According to r2SCAN, Mn$_{2}$FeGa (space group Fm$\bar{3}$m) has a calculated E$_{gap}$ of 0.0 eV.
According to r2SCAN, the (11$\bar{2}$0) surface of ordered Ca$_{2}$AgIn$_{0.5}$Ga$_{0.5}$ (space group R$\bar{3}$m) (13.0 Å film) has a calculated E$_{gap}$ of 0.0 eV.
Measurements on bulk K2CdSnS4 (monoclinic) find a band gap of 2.2 eV. At the HSE06 level, the (100) surface of K$_{2}$CdSnS$_{4}$ (space group I$\bar{4}$) (18.1 Å film) shows a calculated E$_{gap}$ of 2.9 eV.
In the lab, NaCd4P3 (R-3m) shows a band gap of 1.0 eV (nanostructure, diffuse reflectance). According to sX-LDA, the (11$\bar{2}$0) surface of NaCd$_{4}$P$_{3}$ (space group R$\bar{3}$m) (6.5 Å film) has a calculated E$_{gap}$ of 0.2 eV.
At the HISS level, the (100) surface of CaSc2Pd2 (space group P4/mbm) (11.7 Å film) shows a calculated E$_{gap}$ of 0.0 eV.
At the r2SCAN level, LiBaBiCl6 (space group P312) shows a calculated E$_{gap}$ of 4.4 eV.
According to HLE16, CaMgF$_{4}$ (space group P4/mmm) has a calculated E$_{gap}$ of 8.8 eV.
According to r2SCAN, a (010) film of Ti3Ir2NiIn2Al (about 13 Å thick (on the ordered crystal's own axes), with Ga for the outermost In) has a calculated E$_{gap}$ of 0.0 eV.
At the mBEEF level, a 2D sheet of CuRuBr$_{6}$ (space group C2/m) (1 layer) shows a calculated E$_{gap}$ of 0.5 eV.
According to sX-LDA, NaBeP (space group P4/nmm) has a calculated E$_{gap}$ of 1.8 eV.
At the N12 level, the (110) surface of Ba$_{2}$LuWO$_{6}$ (space group Fm$\bar{3}$m) (11.7 Å film) shows a calculated E$_{gap}$ of 0.0 eV.
At the HSE06 level, a (001)-oriented film of Ir$_{2}$Rh (about 11 Å thick) shows a calculated E$_{gap}$ of 0.0 eV.
According to HSE12s, Lu$_{2}$C$_{3}$N$_{6}$ (space group R32) has a calculated E$_{gap}$ of 5.1 eV.
At the HSE06 level, the (11-20) surface of NiAgCu2 (space group R-3m) (5.2 Å film) shows a calculated E$_{gap}$ of 0.0 eV.
At the HSE06 level, the (100) surface of Ti2Pt2Pd (space group P4/mbm) (10.9 Å film) shows a calculated E$_{gap}$ of 0.0 eV.
According to HSE06, a (001)-oriented film of IrPt (about 8 Å thick) has a calculated E$_{gap}$ of 0.0 eV.
According to PBEsol, V$_{7}$Ru$_{5}$ (space group Cmmm) has a calculated E$_{gap}$ of 0.0 eV.
According to HSE06, GaAlSSe$_{2}$ (space group Cc) has a calculated E$_{gap}$ of 3.2 eV.
According to PBEsol, the (110) surface of NiAl4 (space group I4/mmm) (5.9 Å film) has a calculated E$_{gap}$ of 0.0 eV.
At the AM05 level, a (001)-oriented film of SrPd$_{5}$Bi$_{2}$ (about 12 Å thick (on the ordered crystal's own axes)) shows a calculated E$_{gap}$ of 0.0 eV.
At the WC level, the (100) surface of LaAgCu (space group C2/m) (8.1 Å film) shows a calculated E$_{gap}$ of 0.0 eV.
As measured, NbC (NaCl type, Fm-3m) has a band gap of 0 eV (a metal, no gap). According to OFR2, niobium monocarbide (NbC) (space group P$\bar{6}$m2) has a calculated E$_{gap}$ of 0.0 eV.
According to HSE03, the (110) surface of InSn$_{3}$Se$_{4}$ (space group P4/mmm) (11.8 Å film) has a calculated E$_{gap}$ of 0.0 eV.
At the HSE06 level, the (0001) surface of RhCu$_{3}$Ga$_{3}$ (space group P6$_{3}$/m) (8.2 Å film) shows a calculated E$_{gap}$ of 0.0 eV.
According to HSE06, Ba$_{4}$Zn$_{2}$As$_{2}$BiSb (space group Pm) has a calculated E$_{gap}$ of 0.9 eV.
Experiment gives Ag3AsO4 (P-43n) a band gap of 1.55 eV (powder, diffuse reflectance). At the HSE06 level, Ag3AsO4 (space group R3c) shows a calculated E$_{gap}$ of 1.4 eV.
According to PBEsol, ZrNb$_{3}$Ta$_{2}$Au$_{4}$ (space group Amm2) has a calculated E$_{gap}$ of 0.0 eV.
At the HSE06 level, HfZr$_{2}$MoC$_{4}$ (space group C2/m) shows a calculated E$_{gap}$ of 0.0 eV.
At the HSE06 level, Pt$_{4}$Cu (space group I4/m) shows a calculated E$_{gap}$ of 0.0 eV.
According to TASK, BaSrMgS2Br2 (space group Cmcm) has a calculated E$_{gap}$ of 4.1 eV.
At the HSE12s level, the (100) surface of YZn$_{2}$Ga$_{2}$ (space group P4/nmm) (6.1 Å film) shows a calculated E$_{gap}$ of 0.0 eV.
Experiment gives NiBi (B8_1, P63/mmc) a band gap of 0 eV (a metal, no gap). At the PBEsol+DMFT level, nickel bismuthide (NiBi) (space group Cmcm) shows a calculated E$_{gap}$ of 0.0 eV.